{"formula": "Mg2CdCaSe4", "sg": "#8", "case": "+3% equibiaxial strain in (001), other strain components zero", "xc": "GLLB-SC", "mean electron effective mass [electron masses]": 0.24}
{"formula": "ScNbH2", "sg": "#47", "case": "ε_biax = +1.2% in the (100) plane", "xc": "PBE", "longest distance from Sc to its first shell of neighbours [Å]": 2.029, "strain normal to the (100) plane [%]": -0.633}
{"formula": "K2CdHgBr6", "sg": "P4/mmm", "case": "at 4.5 GPa", "xc": "PBE", "volume [Å³ per atom]": 30.8}
{"formula": "HfSi3C2Ge2", "sg": "Pm", "xc": "r2SCAN", "formation energy [eV per atom]": 0.06}
{"formula": "simple cubic Sb", "xc": "PBE", "volume [Å³ per atom]": 30.1, "expt.": "volume 31.55 Å³/atom (diffraction)"}
{"formula": "Ge3Si3N8", "sg": "R3", "case": "+1.5% biaxial strain in the (0001) plane", "xc": "PBE", "lattice constant a [Å]": 9.582, "lattice constant c [Å]": 5.758, "density [g/cm³]": 4.507, "mean distance to the nearest neighbour [Å]": 1.787, "shortest distance from Ge to its first shell of neighbours [Å]": 1.841, "longest distance from Ge to its first shell of neighbours [Å]": 1.886}
{"formula": "Fe2CoNi", "sg": "#123", "case": "+4.5% shear deformation between [001] and [100]", "xc": "r2SCAN", "density of states within about 0.4 eV of the Fermi level [states/eV per atom]": 0.710, "spin polarisation near the Fermi level [%]": -64.67, "largest spin moment on one atom [μB]": 3.182}
{"formula": "Ba2TiZrO6", "sg": "#123", "case": "uniaxially strained by +2% along [100], zero transverse strain", "xc": "PBEsol", "energy relative to the unstrained cell [meV/atom]": 4.780, "uniaxial stress, positive in tension [GPa]": 5.918}
{"formula": "WNb6", "sg": "#69", "case": "-1.2% strain applied along the [100] axis", "xc": "GFN1-xTB (tight binding)", "volume [Å³ per atom]": 18.5}
{"formula": "Pb2ZrTiO6", "sg": "I4mm", "xc": "SevenNet-l3i5 (machine-learned potential)", "formation energy [eV per atom]": -2.36}
{"formula": "Gd3Ga2Al10", "sg": "#44", "xc": "PBE+U", "net magnetic moment [μB per atom]": 1.47}
{"formula": "Cs2TiCl6", "sg": "Fm-3m", "xc": "AM05", "computed smallest direct gap [eV]": 2.287}